Simulation summary

W₂IrB (Cmcm) was studied in PBE, where its ρ equals 18.19 g/cm^3, its energy relative to competing phases equals 182 meV/atom, its energy of cohesion equals 7.75 eV atom⁻¹ and its electronic DOS g(EF) equals 0.61 per eV per atom.
Within r²SCAN, Gd₃AlC (Pm3̄m) is found to have a K0 of 75 GPa.
scandium tantalate (I4₁/a) was studied in PBE, where its ρ equals 7.17 g/cm^3, its energy relative to competing phases equals 72 meV/atom and its energy of cohesion equals 7.24 eV atom⁻¹.
Mn₃Cr₂Si₃O₁₂ garnet was studied in r2SCAN+U, where its ρ equals 4.43 g/cm^3 and its energy relative to competing phases equals 14 meV/atom.
bismuth dioxide (P2/c) was studied in r²SCAN, where its ρ equals 9.17 g/cm^3, its energy relative to competing phases equals 31 meV/atom and its energy of cohesion equals 3.72 eV atom⁻¹.
Within r²SCAN, MgCd₃(CO₃)₄ (R3̄) is found to have a ρ of 4.59 g/cm^3, an energy relative to competing phases of 2 meV/atom and an energy of cohesion of 5.16 eV atom⁻¹.
Within r2SCAN+rVV10, Sr(OH)₂·H₂O (Pc) is found to have a low-frequency dielectric constant of 7.1.
Within r2SCAN+rVV10, KTiF₄ (Cmcm) is found to have a mean atomic volume of 15.4 A^3/atom.
Ca₄FeO₅ (R3̄m) was studied in r2SCANh, where its Eg (r2SCANh) equals 2.36 eV and its Eg,dir − Eg (r2SCANh) equals 0.14 eV.
GdInSe₂ (R3̄m) was studied in r2SCAN+rVV10, where its mean atomic volume equals 28.5 A^3/atom.
Within r²SCAN, Ac₇B₂N₉ (P3) is found to have a magnetic moment of 0.00 μB/atom.
Within r2SCAN+rVV10, Fe(OH)Cl (P3̄m1) is found to have a mean atomic volume of 13.4 A^3/atom.
RhNbO₄ (Cmcm) was studied in r²SCAN, where its mean atomic volume equals 11.1 A^3/atom.
Within r2SCAN+rVV10, CaCo₂O₄ (P2₁/m) is found to have a shear modulus μ of 78 GPa and a Young's modulus (Y) of 203 GPa.
Ba₂SrSb₂ (Pnma) was studied in r2SCAN+rVV10, where its ρ equals 4.86 g/cm^3, its energy relative to competing phases equals 14 meV/atom and its energy of cohesion equals 3.67 eV atom⁻¹.
EuCuAs (I4₁md) was studied in r²SCAN, where its ρ equals 7.66 g/cm^3, its energy relative to competing phases equals 30 meV/atom, its energy of cohesion equals 3.93 eV atom⁻¹ and its electronic DOS g(EF) equals 0.63 per eV per atom.
Within r²SCAN, KLuO₂ (P6₃/mmc) is found to have a mean atomic volume of 15.2 A^3/atom.
Within r²SCAN, TlCa₂AsTe₄ (Cm) is found to have a calculated energy gap of 0.97 eV.
TaMoO₄ (P1̄) was studied in r²SCAN, where its maximum atomic magnetic moment μ_max equals 1.13 μB, its magnetisation μ0M equals 0.00 T and its min(E_non-FM) − EFM equals -127 meV per magnetic atom.
K₂MgMnF₆ (P4/mmm) was studied in r2SCAN+U, where its mean atomic volume equals 13.7 A^3/atom.
Within r2SCAN+rVV10, CsEu2Br4Cl (I4/mcm) is found to have a mean atomic volume of 32.0 A^3/atom.
terbium niobate (Imm2) was studied in r²SCAN, where its mean atomic volume equals 22.1 A^3/atom. When TbNbO4 (C2/c) is measured, the volume is 12.99 Å³/atom (296 K, diffraction).
Within PBEsol+DMFT at 600 K with a fixed double counting, paramagnetic, TaFeSi (P-62m) (double counting: fixed, kelvin: 600) is found to have a charge gap of the paramagnetic DMFT solution of 0.0 eV, an effective mass enhancement from dynamical mean-field theory of 2.5, a Sommerfeld constant per formula unit calculated within DMFT of 35.4 mJ/(mol K²), a largest PM-state long-lived site magnetic moment along one axis calculated with DMFT of 1.1 μB and a largest single-axis instantaneous local moment from dynamical mean-field theory of 1.95 μB.
indium sulfide bromide (P2₁/m) was studied in r²SCAN, where its mean atomic volume equals 27.8 A^3/atom.
Within r²SCAN, Ga₂TiO₅ (Cmcm) is found to have a formation energy of -2.51 eV atom⁻¹.
MgZn₂Se₃ (I4̄m2) was studied in an optimally tuned hybrid with spin-orbit coupling, where its calculated energy gap equals 3.44 eV.
Cu5Co3Mn2S8 (I-42m) was studied in r²SCAN, where its magnetic moment equals 0.33 μB/atom.
ScAl₃C₃ (P6₃/mmc) was studied in r²SCAN, where its ρ equals 3.32 g/cm^3, its energy relative to competing phases equals -83 meV/atom and its energy of cohesion equals 5.87 eV atom⁻¹.
Within r²SCAN, double perovskite bismuth iron chromium oxide is found to have a ρ of 8.46 g/cm^3, an energy relative to competing phases of 24 meV/atom and an energy of cohesion of 4.62 eV atom⁻¹.
Within r²SCAN, V5Co2Ir (P-4m2) is found to have a magnetic moment of 0.00 μB/atom.
CdSc₂HfO₆ (R3) was studied in HSE06, where its calculated minimum direct band gap equals 5.26 eV.
Within r2SCAN+U, Ra2GdWO6 (Cmc21) is found to have a ρ of 9.16 g/cm^3 and an energy relative to competing phases of 45 meV/atom.